According to r²SCAN, Ba2 In1 Pd3 [No. 166] has a lattice parameter a of 6.094 Å and a unit-cell parameter c of 13.27 Å.

According to r²SCAN, ordered Sn₀.₂₅Ge₀.₂₅Si₀.₅O₂ [No. 81] has a lattice parameter a of 5.057 Å and a unit-cell parameter c of 7.714 Å.

According to r²SCAN, a Zr-for-Ti substitution in Ge1 Hf2 O8 Ti1 [No. 47] (on 1 of 4 sublattice sites) has a lattice parameter a of 3.093 Å, a cell parameter along the b axis of 6.599 Å, a unit-cell parameter c of 6.688 Å, an avg. dopant–NN distance (6 neighbors) of 2.079 Å and an atomic volume change ΔΩ/Ω0 of 1.400 %.

According to GGA-PBEsol, Ag11 Sr3 [No. 12] has a lattice parameter a of 14.40 Å, a cell parameter along the b axis of 9.767 Å and a unit-cell parameter c of 4.595 Å.

According to r²SCAN, Ba2CoWO6 [Fm-3m] has a lattice parameter a of 8.089 Å, a ρ of 7.697 g cm⁻³, an average nearest-neighbour interatomic distance of 2.140 Å and a mean interatomic distance between barium and its 12 nearest neighbouring atoms of 2.861 Å. As measured, it has a = 8.106 Å (cubic double perovskite, rock-salt ordered, 300 K, neutron powder diffraction).

According to r²SCAN, Zr substituting for Nb (site 6 of 6) in Nb14PtSn [Cmmm] (3.57% Zr) has a lattice parameter a of 6.863 Å, a cell parameter along the b axis of 9.242 Å, a unit-cell parameter c of 9.141 Å, an avg. dopant–NN distance (14 neighbors) of 3.087 Å and an atomic volume change ΔΩ/Ω0 of 0.606 %.

According to r²SCAN, MgLaPt2Al2 [P-3m1] has a lattice parameter a of 4.376 Å and a unit-cell parameter c of 7.150 Å.

At the r²SCAN+rVV10 level, an I-for-Te substitution (site 1 of 4) in Mo2 Te8 Ti1 W1 [No. 187] (on 1 of 24 sublattice sites) shows a lattice parameter a of 3.597 Å, a unit-cell parameter c of 28.05 Å, an avg. dopant–NN distance (3 neighbors) of 2.768 Å and an atomic volume change ΔΩ/Ω0 of -0.073 %.